| Compound | Space group | System | observed | Theory | Bulk modulus [GPa] |
|---|---|---|---|---|---|
| Zr6NiSn2 | P-62m | no spin | - | DFT-r2SCAN | 116 |
| Mg3Pt | P6_3/mmc | - | - | DFT-r2SCAN | 77 |
| Li4UO5 | I4/m | no spin | - | DFT-r2SCAN | 88 |
| Cs2PtO2 | Immm | no spin | - | DFT-r2SCAN | 60 |
| Nd3Ru4Os2P6 | I-4m2 | - | - | DFT-r2SCAN | 104 |
| Rh2Te3 | Pbcn | - | - | DFT-PBE | 104 |
| MgPd | P4/mmm | no spin | - | DFT-r2SCAN | 105 |
| PbBiO2Br | P4/mmm | - | PbBiO2Br (tetragonal Sillen X, I4/mmm): bulk modulus = 53 GPa (powder, 300 K, high-pressure synchrotron XRD) | r2SCAN+rVV10 | 57 |
| LiEuP | P63/mmc | - | - | DFT-r2SCAN | 49 |
| Sc3SiN | Pm-3m | - | - | DFT-PBE | 118 |
| W4Re3B3 | P6_3mc | no spin | - | DFT-r2SCAN | 356 |
| CsCd4Bi3 | P4/mmm | no spin | - | DFT-r2SCAN | 22 |
| RbCaBi | P4/nmm | - | - | r2SCAN+rVV10 | 19 |
| Pd7Ga | P-6m2 | - | - | DFT-PBE | 163 |
| Au2InGa2 | P6_3/mmc | - | - | DFT-r2SCAN | 91 |
| Nd2CuZn | Pm-3m | - | - | DFT-r2SCAN | 60 |
| NaScF4 | P3 | - | - | DFT-r2SCAN | 92 |
| PdBe2 | P63/mmc | - | - | DFT-r2SCAN | 173 |
| DyRu2B2 | Fddd | - | - | DFT-PBE | 183 |
| LuTiSn | I4/mmm | no spin | - | DFT-r2SCAN | 84 |
| YbZnPb | P6_3mc | - | - | DFT-r2SCAN | 52 |
| RbCaH3 | Pm-3m | - | - | DFT-r2SCAN | 26 |
| Ca2AlSi2 | P4/mbm | - | - | DFT-r2SCAN | 63 |
| SiP2ON4 | Pbam | - | - | DFT-r2SCAN | 218 |
| Pb2PuO4 | P4/nmm | - | - | r2SCAN+rVV10 | 52 |
| ThNiAl2Si | I4mm | - | - | DFT-r2SCAN | 119 |
| Yb2AsI | P6_3/mmc | - | - | DFT-r2SCAN | 36 |
| NaF(BF4) | P-1 | - | - | DFT-r2SCAN | 17 |
| PrOs4Si2 | P4_2/mnm | - | - | DFT-PBE | 230 |
| chalcostibite CuSbS2 | Pnma | - | bulk modulus = 49 GPa (single crystal, synchrotron single-crystal XRD in neon) | DFT-r2SCAN | 48 |
| NaPd2AlO6 | Cm | - | - | r2SCAN+rVV10 | 72 |
| KSO4 | P-1 | - | - | r2SCAN+rVV10 | 26 |